Simulation summary

crystal  space group  system  expt.  method  remark  result
HgZnSSe  Pmm2, #25  +1.5% biaxial strain in the (001) plane  -  DFT (r2SCAN)  -  energy relative to the unstrained cell 2.021 meV/atom; mean in-plane stress, positive in tension 0.915 GPa
AlGaSb₂  Cm, #8  -  -  DFT (PBE)  doubtful: it includes the strain energy of another functional's geometry  formation energy -0.15 eV per atom
NbTaK₂O₆  R3m, #160  at 6 GPa  KTa0.5Nb0.5O3 (alloy) at ambient pressure: band gap 3.6 eV  GLLB-SC  -  calculated band gap 4.10 eV
Ga3PAs2  P3m1  -  -  WC  -  calculated band gap 0.66 eV
TaCoSe₂Te₂  P-6m2, #187  -  -  HSE03  -  calculated band gap 0.00 eV
Cd₅ZnTe₆  P31m, #157  -  -  DFT (PBEsol)  -  volume 33.1 Å³ per atom
YSc2In2N5  R3m  +1.5% uniaxial strain along [11-20]  -  DFT (PBE)  doubtful  mean electron effective mass 0.56 electron masses
rock-salt AgCl  Fm-3m  -  highest zone-centre phonon 119 cm⁻¹ (25 K, far-infrared reflection)  PBE+D3(BJ)  without LO-TO splitting  highest zone-center phonon frequency 117 cm⁻¹
Bi₂LaLiO₇  I-4m2, #119  -  -  DFT (LDA)  -  volume 14.5 Å³ per atom
orthorhombic dinickel germanide  -  -1.5% biaxial strain in the (010) plane  -  DFT (PBE)  -  lattice constant a 5.081 Å; lattice constant b 3.900 Å; lattice constant c 7.165 Å; density 8.890 g/cm³; mean distance to the nearest neighbour 2.388 Å; shortest distance from Ni to its first shell of neighbours 2.365 Å
Sn₃AgAu₇Ni₅  Amm2, #38  -  -  DFT (PBEsol)  -  density of states within about 0.4 eV of the Fermi level 0.640 states/eV per atom
WSe₂ (tungsten diselenide)  -  2D sheet, +2% biaxial strain in its plane  -  SevenNet-l3i5 (machine-learned potential)  -  lowest optical phonon at the zone centre (negative if imaginary) 126.0 cm⁻¹
Na₂HCl  R-3m, #166  +2% biaxial strain in the (0001) plane  -  revTPSS  -  energy relative to the unstrained cell 1.866 meV/atom; mean in-plane stress, positive in tension 0.914 GPa
InSe (indium monoselenide)  -  2D sheet  -  PBE+SOC  -  ionization potential 5.95 eV
ZnMgAl₄O₈  F-43m, #216  -1% biaxial strain in the (111) plane  -  rigid-ion Morse (force field)  -  volume 9.2 Å³ per atom
CuPt-ordered Ga₂AsSb  -  on the lattice of Al2AsSb  -  WC  doubtful  density of states within about 0.2 eV of the Fermi level 0.036 states/eV per atom
GaTe (gallium telluride)  -  2D sheet  -  DFT (PBEsol)  -  formation energy -0.29 eV per atom
MoTa₃O₈  Immm, #71  at 20 GPa  -  DFT (PBEsol)  -  volume 10.8 Å³ per atom
Pb2ZrHfO6  Fm-3m  -  -  MACE-MPA-0 (machine-learned potential)  -  volume 14.6 Å³ per atom
GaIn2AsSb2  Imm2  -  -  DFT (PBEsol)  -  calculated band gap 0.00 eV
Mg2SiO4  Fd-3m  -  volume 9.36 Å³/atom (diffraction)  rigid-ion Morse (force field)  -  volume 9.7 Å³ per atom
Sn₄Fe₆C  P6₃/mmc, #194  -  -  DFT (PBE)  -  largest spin moment on one atom 1.510 μB
Zn₄MgO₅  R3m, #160  -  -  DFT (LDA)  -  volume 11.6 Å³ per atom
Cd₅MgTe₆  P3m1, #156  -  -  PBE+D3(BJ)  -  calculated smallest direct gap 0.968 eV
Cd₂SSe  P3m1, #156  +3% uniaxial strain along [0001]  -  GW (G₀W₀@LDA)  -  calculated smallest direct gap 1.044 eV
Mn₂NCl  P3m1, #156  spins ferromagnetic  -  revTPSS  -  net magnetic moment 0.90 μB per atom
CaV₂O₆ (calcium metavanadate)  C2/m, #12  -  a = 10.063, b = 3.674, c = 7.04 Å (powder, synchrotron X-ray diffraction, on the paper's own axes)  DFT (PBE)  -  lattice constant a 10.81 Å; lattice constant b 3.657 Å; lattice constant c 7.260 Å; density 2.803 g/cm³; mean distance to the nearest neighbour 1.791 Å; β of the conventional cell 100.7 °
SnCa₂PBr₃  P4/mmm, #123  -  -  PET-OMat-S (machine-learned potential)  -  volume 30.0 Å³ per atom
AlBP₂  R3m, #160  -  -  DFT (PBEsol)  -  shear modulus (Hill average) 71.70 GPa; Young's modulus (Hill average) 176.1 GPa; elastic constant C11 197.1 GPa; elastic constant C12 48.09 GPa; elastic constant C13 52.98 GPa
ZnCd₂Te₃  P3m1, #156  -  -  DFT (PBE)  -  density 5.537 g/cm³; mean distance to the nearest neighbour 2.762 Å; lattice constant a 4.558 Å; lattice constant c 11.22 Å; mean distance from the Te site to its 4 nearest neighbours 2.797 Å
CuAl2-type CrSb2  I4/mcm  no spin  -  DFT (PBEsol)  -  density of states within about 0.4 eV of the Fermi level 1.101 states/eV per atom; energy relative to the ferromagnetic start 145.9 meV per Cr atom
MoWS₂Se₂  Cm, #8  +1.2% uniaxial strain along [001]  -  PET-OMAD-S+D3(BJ) (machine-learned potential)  -  energy relative to the unstrained cell 1.541 meV/atom; uniaxial stress, positive in tension 2.394 GPa